Computed values

## rutile MgF2 [P42/mnm], (001) surface, 4.6 Å film
PET-MAD-S 1.6 (machine-learned potential) results
surface energy: 1.27 J/m²

## TaNb2C3 [P-3m1], (10-10) surface, 5.4 Å film
DFT (PBE) results
work function: 4.07 eV

## NiSi2 [Fm-3m], neutral Si interstitial, 24-atom cell
DFT (PBEsol) results
largest shift of a host atom: 0.325 Å

## RbYS2 [R-3m]
MACE-MPA-0 (machine-learned potential) results
volume: 27.9 Å³ per atom
measured: volume 26.95 Å³/atom (302 K, diffraction)

## bcc Ba
DFT (PBEsol) results
lattice constant a: 4.885 Å
density: 3.912 g/cm³
mean distance to the nearest neighbour: 4.231 Å
mean distance from Ba to its 8 nearest neighbours: 4.231 Å
measured: a = 5.02 Å (bcc, 298 K), density 3.59 g/cm³ (bcc, 293 K, X-ray diffraction)

## benitoite (TiBaSi₃O₉), neutral titanium-on-silicon antisite defect, 28-atom supercell, elemental reference states
DFT (PBEsol) results
defect formation energy: -0.05 eV

## (110)-oriented GaP surface, slab thickness = 3.8 Å
DFT (PBEsol) results
ionization potential: 5.57 eV
measured: ionisation energy 6.01 eV ((110) face)

## Ta₂LiS₄ [P-3m1, trigonal], isolated sheet, 2 monolayers
PBE+D3(BJ) results
mean distance to the nearest neighbour: 2.472 Å
height between the outermost atoms: 21.62 Å
mean spacing of the layers: 12.16 Å

## Al₃In₃SbP₂As₃ [P31m, trigonal]
SevenNet-0 (machine-learned potential) results
longitudinal speed of sound in a polycrystal: 4.488 km/s
transverse speed of sound in a polycrystal: 2.270 km/s
elastic Debye temperature: 254.8 K

## Pb5S4Se [R-3m], (11-20) surface, 8.4 Å film
r2SCAN meta-GGA results
electron affinity: 3.27 eV

## (110)-oriented SnHfS₄ surface [I4₁/a, tetragonal], slab thickness = 4.4 Å
SevenNet-l3i5 (machine-learned potential) results
surface energy: 0.20 J/m²

## HgCdTe₂, thin (11-20)-oriented layer, approximately 7 Å thick, {110} in cubic notation, with sulfur replacing the outermost tellurium
DFT (PBEsol) results
calculated smallest direct gap: 0.603 eV

## BiSI [Pnma], neutral S vacancy, 24-atom cell
DFT (PBE) results
mean outward shift of the defect site's first shell of neighbours: -0.134 Å
largest shift of a host atom: 0.493 Å

## Al₂PAs [R3m, rhombohedral], germanium substituting for arsenic, 1 in every 7 substituted
DFT (PBEsol) results
calculated widest gap near the Fermi level: 0.948 eV
calculated gap between filled and empty levels: 0.000 eV

## NbLi₃Te₃S [R3m, rhombohedral]
PET-OMAD-S (machine-learned potential) results
bulk modulus: 9 GPa

## VSe [P6₃/mmc, hexagonal]
WC results
remark: not the ground state
calculated band gap: 0.00 eV